DFT results

Crystal & Symmetry & System & Method & Remark & Result & expt. \\
\hline
MoNi2Si2 & P4/mbm & Sb substituting for Si, 1 in 12 & DFT (LDA) & - & density of states N(E) averaged over approximately E_F ± 0.4 eV 0.322 states/eV per atom & - \\
Y2MnAsO8 & I-4m2 & (100) surface, 3.5 Å film & HISS & - & magnetic moment per atom 0.2 μB per atom & - \\
CrN6Ti5 & C2/m & W_Ti (site 3 of 3), substituted fraction x = 1/15 & DFT-HSE06 & not the ground state & density of states N(E) averaged over approximately E_F ± 0.4 eV 0.269 states/eV per atom; spin polarization near the Fermi level -15.56 %; net μ_spin per cell 7.4 μB; maximum local spin moment 2.421 μB & - \\
TiTaCu & P4/nmm & (100) surface, 8.0 Å film & DFT-r2SCAN & - & density of states N(E) averaged over approximately E_F ± 0.2 eV 0.877 states/eV per atom & - \\
CoFe3Ni(110) surface & P4mm & 3.5 Å thin film & DFT-PBEsol & - & density of states N(E) averaged over approximately E_F ± 0.2 eV 1.145 states/eV per atom; maximum local spin moment 2.896 μB & - \\
Hf2S3Se3Ta & - & two-dimensional crystal & vdW-DF-C09 & - & density of states N(E) averaged over approximately E_F ± 0.4 eV 0.374 states/eV per atom & - \\
GeSeSnTe & Cm & - & DFT-PBEsol & - & lattice parameter along the a axis 7.230 angstrom; lattice parameter b 4.174 angstrom; cell parameter along the c axis 7.481 angstrom & - \\
Ba2MgB2S6 & C2/m & - & DFT-PBEsol & - & lowest zone-centre optic mode frequency (negative when imaginary) 53.92 cm⁻¹ & - \\
CaCoF4(001) surface & I4_1/a & 8.2 Å thin film & PBEsol+DMFT & doubtful: the differences between the cells may be largely numerical noise or rounding & theoretical energy gap 6.3 eV & - \\
Al6Au3Co & P3m1 & Co_Au⁰ (next to 7 Al), calculated in a cell of 40 atoms & DFT-r2SCAN & - & avg. 1NN radial relaxation around the defect (+ outward, − inward) -0.178 angstrom; maximum displacement of a host atom from its unrelaxed position 0.209 angstrom & - \\
InLaMgSr(110) surface & P4mm & 13.9 Å thin film & DFT-HSE06 & - & density of states N(E) averaged over approximately E_F ± 0.2 eV 0.696 states/eV per atom & - \\
barium titanium selenide(11-20) surface & P3m1 & 4.5 Å thin film & MS2 & - & theoretical direct gap E_g,dir 1.947 eV & bulk BaTiSe3 (P31c): band gap = 0.2 eV (lowest absorption edge in polarised infrared transmission) \\